First-principles data

AlHf$_{4}$P (I422, No. 97), (100) facet, film thickness 9.8 Å; MS1; E$_{vac}$ − E$_{F}$ 3.14 eV
Al$_{4}$Cu$_{3}$Mn (P4/mmm, No. 123), (110) facet, film thickness 10.3 Å; r2SCAN; E$_{vac}$ − E$_{F}$ 4.53 eV
tantalum(IV) selenide (R$\bar{3}$m, No. 166), nanosheet, 3 monolayers; vdW-DF2; E$_{vac}$ − E$_{F}$ 5.08 eV; vs experiment: TaSe2 (P63/mmc): work function 5.5 eV (film, 4 layers, in-situ ultraviolet photoemission)
Sn$_{2}$Au$_{3}$Sb, (110)-oriented film, ca. 13 Å thick, in the ordered crystal's own setting, outermost Sn sites occupied by Ge; HISS; E$_{vac}$ − E$_{F}$ 4.75 eV
Al$_{8}$RhIr$_{2}$, (001)-oriented film, ca. 11 Å thick, in the ordered crystal's own setting, outermost Al sites occupied by Pt; r2SCAN; E$_{vac}$ − E$_{F}$ 5.07 eV
CsCl-type TlLi, (110) facet, film thickness 12.1 Å; HSE06; E$_{vac}$ − E$_{F}$ 3.58 eV
WRuO$_{5}$ (Pmma, No. 51), (110) facet, film thickness 4.0 Å; N12; E$_{vac}$ − E$_{F}$ 5.36 eV
Ag$_{2}$Y$_{3}$Si$_{4}$ (C2/m, No. 12), (010) facet, film thickness 4.2 Å; LDA; E$_{vac}$ − E$_{F}$ 4.32 eV